DFT-PBEsol run on TaCrSe₄, two-dimensional (2D) nanosheet finished: E_vac − EF = 5.05 eV
DFT-PBE run on ordered Hf₀.₇₅Ti₀.₂₅Se₂, two-dimensional (2D) nanosheet, uniaxially strained in-plane by +1%, normal to a shortest lattice vector, remaining dimensions unchanged finished: average distance from each atom to its closest neighbor = 2.640 Å, vertical distance between the top and bottom atoms = 3.179 Å, shortest Hf nearest-neighbour distance = 2.686 Å, first-shell Hf bond distance (max.) = 2.694 Å
DFT-r2SCAN run on Co₆MgGe₆ in P6/mmm finished: average volume per atom = 12.8 Å3/atom; vs experimental value: volume 13.27 Å³/atom (diffraction)
non-SCC DFTB (tight binding) run on 2H-SiC in P6₃mc finished: ΔE relative to R3m = 12.11 meV per atom
DFT-PBEsol run on LiAg2Al in Fm-3m finished: density of states within about 0.4 eV of the Fermi energy = 0.249 states/eV per atom
DFT-PBE run on ScAuAl in F-43m finished: ΔHf = -0.60 eV/atom
DFT-PBEsol run on Ni₂CoGe₆ in I4/mmm finished: calculated density = 7.572 g/cc, average distance from each atom to its closest neighbor = 2.430 Å, length of lattice vector a = 3.993 Å, cell length c = 16.83 Å, average distance from the Ge site to its first coordination shell = 2.627 Å
DFT-PBEsol run on GdGaO3 in C2/m finished: ΔHf = -2.72 eV/atom